(001)-oriented SnCu₂Au surface in Cmcm, 8.8 Å thin film / GGA-PBE (remark: doubtful: it includes the strain energy of another functional's geometry) / surface formation energy: 0.6 J/m²
trigonal tellurium / GGA-PBE / cell parameter a: 4.511 Å / cell parameter along the c axis: 5.960 Å / crystallographic density D_x: 6.053 g/cm3 / average nearest-neighbor distance: 2.893 Å / minimum atomic pair distance r_min: 2.893 Å; vs measured: a = 4.457, c = 5.929 Å (hexagonal (A8), 293 K), density = 6.24 g/cm³ (hexagonal-rhombohedral, 293 K)
W₂S₃Se in P2/m / PBE+D3(BJ) / harmonic mean of the directional hole effective masses: 0.689 m_e
cassiterite (tin dioxide) / GGA-PBE / average volume per atom: 13 Å^3/atom; vs measured: volume = 11.91 Å³/atom (diffraction)
wurtzite CdTe in P63mc, (10-10) surface, 8.1 Å film / PBE+D3 / VBM depth below vacuum: 5.3 eV; vs measured: CdTe (phase not stated): ionisation energy = 5.78 eV (photothreshold)
NbTi₂N₃ in P-3m1 / MACE-MPA-0 (machine-learned potential) / average volume per atom: 10 Å^3/atom
wurtzite indium nitride / HSE / calculated direct band gap: 0.745 eV; vs measured: band gap = 0.7 eV (approximate)
wurtzite AlP in P63mc, (10-10) surface, 13.5 Å film / MS2 / electron affinity: 3.8 eV